First-principles data

Crystal & Symmetry & Case & Method & Remark & Result & measured \\
\hline
tetragonal cobalt difluoride & P4$_2$/mnm, #136 & on the lattice of MnF2 & PBEsol+U & - & maximum spin magnetic moment on a single atom 2.747 μB & unstrained CoF2 (P42/mnm): ordered moment = 2.57 μB (for Co, at a low temperature) \\
monoclinic NbTaP$_2$ & Pc, #7 & +1.5% biaxial strain in the (001) plane & SevenNet-l3i5 (machine-learned potential) & - & E$_{strain}$ 8.268 meV/atom; average in-plane normal stress (+ tensile, − compressive) 5.462 GPa & - \\
orthorhombic copper(I) tetrabromoaluminate & Cmmm, #65 & - & DFT (LDA) & doubtful: it includes the strain energy of another functional's geometry & ΔH$_f$ -1.01 eV per atom & - \\
orthorhombic Sn$_3$Zr$_2$O$_{10}$ & Cmmm, #65 & - & DFT-PBEsol & - & hole effective mass m$_h$* harmonically averaged over directions 1.867 m₀ & - \\
rock-salt HfN & Fm-3m & - & RPBE & - & density of states within about 0.2 eV of the Fermi energy 0.312 states/eV per atom; average band velocity magnitude at E$_F$ 10.73 10⁵ m/s; G$_{VRH}$ 149.7 GPa; Young's modulus E in the Hill approximation 377.1 GPa; c$_{11}$ 551.3 GPa; c$_{12}$ 116.7 GPa & shear modulus = 202 GPa (cubic), Young's modulus = 498 GPa (rock salt, orientation average from single-crystal elastic constants), C11 = 679 GPa (295 K, neutron scattering), C12 = 119 GPa (rock salt) \\
tetragonal HgCd$_2$SeTe$_2$ & I-4m2, #119 & - & DFT-r2SCAN & - & volume 33.0 Å³/atom & - \\
Al4PN3 & P-43m & - & MACE-MPA-0 (machine-learned potential) & without LO-TO splitting & ω$_{max}$(Γ) 568 1/cm & - \\
rhombohedral BiAlRh$_4$Zr$_2$ & R-3m, #166 & - & PET-OMAD-S (machine-learned potential) & - & B$_0$ 148 GPa & - \\